Calculations on Cd₃GeO₄ (Cm) with r2SCAN (remark: doubtful: it includes the strain energy of another functional's geometry) yield a heat of formation of -1.19 eV/atom.
With PBE, we obtain for B2 ScRu (Pm-3m) (+1.5% biaxial strain in the (001) plane) (remark: without LO-TO splitting) a top zone-centre optical mode of 203 cm-1.
Calculations on Al2AsSb (P-4m2) with r2SCAN yield an average volume per atom of 26.0 Å³ per atom.
With SevenNet-0 (machine-learned potential), we obtain for Pt8GeSi7 (Pm) (-2.4% biaxial strain in the (001) plane) an E(ε) − E(0) of 7.187 meV/atom and a mean in-plane stress σ_∥ (positive = tensile) of -3.112 GPa.
In the lab, Ag (P63/mmc) shows a volume of 17.81 Å³/atom (diffraction). Calculations on hcp Ag (relaxed from hcp) with revPBE yield an average volume per atom of 18.4 Å³ per atom.
When unstrained ZnTe (zincblende, F-43m) is measured, the static permittivity is 10.1 (single crystal). With PBEsol, we obtain for ZnTe (F-43m) (+0.75% biaxial strain in the (001) plane) (remark: doubtful) a static dielectric constant of 11.6.
Calculations on O3-CoNaO₂ (R3̄m) with r2SCAN yield a computed energy gap of 1.72 eV.
With r2SCAN, we obtain for V₂Ti₂Si₃Ge (Pmmm) a heat of formation of -0.37 eV/atom.
Calculations on anti-K2NiF4-type Ca₄Sb₂O with GLLB-SC yield a direction-averaged hole mass m_h (harmonic mean) of 0.330 m₀.
With LDA, we obtain for the cobalt nickel tin sulfide Co₃Ni₃Sn₄S₄ (Cm) (+1.6% (001) biaxial strain) a density of states within about 0.4 eV of the Fermi energy of 0.657 states/eV per atom.
With MS2, we obtain for Cd₂SSe (P3m1) a computed energy gap of 0.98 eV.
Calculations on Ga₂CS (R3m) (-2% axial strain in the [0001] direction) with PBEsol yield an average transverse strain of 0.313 %.